DFT results

orthorhombic Ag5AlPd3 [Imm2], (010)-plane biaxial strain: +2.4%, cell clamped out of plane by GGA-PBEsol => N(E) within ~0.2 eV of EF 0.313 states/eV per atom, E(ε) − E(0) 16.02 meV atom⁻¹, average of the two in-plane principal stresses (tension taken as positive) 6.732 GPa
trigonal Ir7Pd2 [P-31m] by WC => N(E) within ~0.2 eV of EF 1.168 states/eV per atom
In2Al2PAs3 [Cmmm], at 4 GPa by r²SCAN => N(E) within ~0.2 eV of EF 0.425 states/eV per atom
CoPd4In5 [P4/mmm] by r²SCAN => N(E) within ~0.2 eV of EF 0.342 states/eV per atom, spin polarization near the Fermi level -14.82 %, largest local magnetic moment (spin contribution) 1.228 μ_B
monoclinic BiCaF6 [C2/m] by r²SCAN+D4 => N(E) within ~0.2 eV of EF 0.569 states/eV per atom
hexagonal Co3Rh [P-6m2], uniaxial strain ∥ [0001]: +0.5% by r²SCAN+rVV10 => N(E) within ~0.2 eV of EF 0.780 states/eV per atom, ⟨vF⟩ 3.887 10⁵ m/s, spin polarization near the Fermi level -60.62 %, largest local magnetic moment (spin contribution) 1.926 μ_B
orthorhombic Ni5Zn [Cmmm], constrained to the MgNi5 lattice by r²SCAN => N(E) within ~0.2 eV of EF 0.983 states/eV per atom, spin polarization near the Fermi level -63.66 %, largest local magnetic moment (spin contribution) 0.673 μ_B
orthorhombic ordered Hf1.5Ti0.5Au3 [Amm2] by GGA-PBEsol => N(E) within ~0.2 eV of EF 0.789 states/eV per atom, spin polarization near the Fermi level -3.03 %, largest local magnetic moment (spin contribution) 0.382 μ_B
PdPt2CoGe2 [P-6m2] by MS1 => N(E) within ~0.2 eV of EF 0.527 states/eV per atom
VCoGe2 [P4/nmm] by GGA-PBEsol => N(E) within ~0.2 eV of EF 0.748 states/eV per atom
cubic HgLa3O [Pm-3m] by WC => N(E) within ~0.2 eV of EF 0.677 states/eV per atom
trigonal CZr6 [P-31m] by r²SCAN+SOC => N(E) within ~0.2 eV of EF 0.768 states/eV per atom
tetragonal Br5ClCrCs2 [I4mm] by GGA-PBEsol => N(E) within ~0.2 eV of EF 1.019 states/eV per atom, spin polarization near the Fermi level 76.28 %, largest local magnetic moment (spin contribution) 2.120 μ_B
MnCo3 [P-6m2], on the lattice of WCo3 by GGA-PBEsol => N(E) within ~0.2 eV of EF 1.286 states/eV per atom, ⟨vF⟩ 2.025 10⁵ m/s, spin polarization near the Fermi level -37.02 %, largest local magnetic moment (spin contribution) 2.995 μ_B, magnetocrystalline anisotropy energy (positive for an easy axis) -0.307 meV atom⁻¹, magnetocrystalline anisotropy constant K (K > 0 for an easy axis) -4.126 MJ/m³; vs experiment: unstrained Co0.75Mn0.25 (alloy, Fm-3m): ordered moment = 0.6 μB (for Co, average moment)
tetragonal ordered Zr0.5Ti0.5PdCuAl [P-4m2] by HSE06 => N(E) within ~0.2 eV of EF 0.295 states/eV per atom
tetragonal AsGeNb [P4/nmm] by HSE06 => N(E) within ~0.2 eV of EF 0.181 states/eV per atom
α-molybdenum monoboride by r²SCAN => N(E) within ~0.2 eV of EF 0.313 states/eV per atom, G_VRH 219.2 GPa, VRH-averaged elastic modulus E 536.9 GPa, second-order elastic constant C11 586.5 GPa, second-order elastic constant C12 198.6 GPa, second-order elastic constant C13 192.8 GPa; vs experiment: Young's modulus = 345 GPa (α, 298 K)
orthorhombic Co2Pd3RuSi3 [Amm2] by GGA-PBEsol => N(E) within ~0.2 eV of EF 0.883 states/eV per atom, spin polarization near the Fermi level -35.34 %, G_VRH 65.96 GPa, VRH-averaged elastic modulus E 179.2 GPa, largest local magnetic moment (spin contribution) 0.539 μ_B, Voigt-Reuss-Hill Poisson ratio ν_VRH 0.359
HfTiZr4Si4 [P4/m], -1% biaxial strain in the (001) plane by r²SCAN+SOC => N(E) within ~0.2 eV of EF 0.833 states/eV per atom, E(ε) − E(0) 3.293 meV atom⁻¹, average of the two in-plane principal stresses (tension taken as positive) -2.875 GPa
cubic CGeY3 [Pm-3m] by LDA => N(E) within ~0.2 eV of EF 0.433 states/eV per atom
tetragonal CoPd2Pt [I-4m2] by HSE12 (remark: doubtful: the run may have ended in a false, metastable or unconverged electronic or spin state) => N(E) within ~0.2 eV of EF 0.516 states/eV per atom, spin polarization near the Fermi level -48.38 %
BaZnGa2Ge [I-4m2] by BLYP => N(E) within ~0.2 eV of EF 0.307 states/eV per atom
orthorhombic Ir5V [Cmmm] by LDA => N(E) within ~0.2 eV of EF 0.658 states/eV per atom
PtTa2Te6 [C2/m] by r²SCAN+D3(BJ) => N(E) within ~0.2 eV of EF 0.481 states/eV per atom
W4NbMo5 [P4/mmm] by GGA-PBEsol (remark: doubtful) => N(E) within ~0.2 eV of EF 0.610 states/eV per atom
orthorhombic CCr4Cu2N [Pmm2] by MS1 (remark: doubtful) => N(E) within ~0.2 eV of EF 0.553 states/eV per atom, spin polarization near the Fermi level 23.15 %, largest local magnetic moment (spin contribution) 2.518 μ_B
orthorhombic NbTi5 [Amm2], uniaxial strain ∥ [001]: -1% by BLYP => N(E) within ~0.2 eV of EF 1.362 states/eV per atom
cubic BaNiO6SbSr [F-43m] by r²SCAN => N(E) within ~0.2 eV of EF 0.161 states/eV per atom
trigonal Ge2NZr6 [P-31m], ε_biax = -2% in the (11-20) plane by MS-B86bl => N(E) within ~0.2 eV of EF 0.710 states/eV per atom
ZrWSnS6 [P3m1] by rev-vdW-DF2 => N(E) within ~0.2 eV of EF 0.228 states/eV per atom
double perovskite barium ferromolybdate [Fm-3m] by GGA-PBEsol => N(E) within ~0.2 eV of EF 0.190 states/eV per atom, spin polarization near the Fermi level -99.99 %, largest local magnetic moment (spin contribution) 3.692 μ_B; vs experiment: ordered moment = 4.1 μB (for Fe, 10 K, neutron powder diffraction)
TiRuNiSi3 [R3m] by HSE06 => N(E) within ~0.2 eV of EF 0.334 states/eV per atom